Computed values

| Crystal | Space group | System | Theory | Bulk modulus [GPa] | lab value |
|---|---|---|---|---|---|
| TiNbTaAl₅ | P4/mmm | - | DFT (PBEsol) | 132 | - |
| CaMg₂Bi₂ | P3̄m1 | at p = 4 GPa | DFT (PBEsol) | 54 | CaMg2Bi2 (P-3m1) at ambient pressure: bulk modulus = 36 GPa (resonant ultrasound spectroscopy) |
| rocksalt strontia | - | - | DFT (LDA) | 105 | bulk modulus = 86.16 GPa (rock salt, single crystal, 298 K, isothermal, ultrasonic pulse) |
| TaSiC₂ | P4̄m2 | - | DFT (r2SCAN) | 205 | - |
| AlBNP | P3m1 | - | PET-OMAD-S (machine-learned potential) | 166 | - |
| ilmenite-type magnesium metagermanate | - | - | DFT (PBEsol) | 178 | bulk modulus = 180 GPa (single crystal, high-pressure single-crystal X-ray diffraction) |
| TiAg₂Al | P4mm | - | DFT (r2SCAN) | 114 | - |
| AgAl₃ | Pm3̄m | - | PET-OMAD-S (machine-learned potential) | 91 | - |
| HfTiC | R3m | - | DFT (PBEsol) | 143 | - |
| L10 PtZn | P4/mmm | - | PET-OMAD-S (machine-learned potential) | 187 | - |
| ordered Cd₀.₅Zn₀.₅Te | P3m1 | - | DFT (PBEsol) | 45 | - |
| NbMo₂ | P3̄m1 | - | DFT (PBEsol) | 247 | - |
| InGaN2 | R-3m | - | PET-OMAD-S (machine-learned potential) | 195 | - |
| HfSiC₂ | P4̄m2 | - | LAK | 172 | - |
| NbCuRhAl | P4mm | - | DFT (PBEsol) | 189 | - |
| zirconium trialuminide (ZrAl₃) | Pm3̄m | in the ZrIr₃ lattice | DFT (PBEsol) | 162 | - |
| NbW3 | P4/mmm | - | DFT (r2SCAN) | 282 | - |
| YPd2Sn | Fm-3m | - | optB88-vdW | 106 | - |
| YAgO₂ | P6₃/mmc | - | DFT (PBEsol) | 117 | - |
| TaHfC₂ | P3̄m1 | - | PET-OMAD-S (machine-learned potential) | 253 | - |
| ordered Ga₀.₅Al₀.₅P | P4̄m2 | (110) plane strained biaxially by +2.4% | DFT (PBEsol) | 78 | - |
| ZrNb₃C₄ | Pmmm | - | PET-MAD-S 1.6 (machine-learned potential) | 270 | - |
| aluminum arsenide (AlAs) | - | (001) plane strained biaxially by -1.5% | DFT (PBEsol) | 77 | unstrained AlAs (zincblende, F-43m): bulk modulus = 77 GPa |
| delafossite copper(I) aluminate | R3̄m | - | DFT (PBEsol) | 182 | bulk modulus = 200 GPa (high-pressure X-ray diffraction) |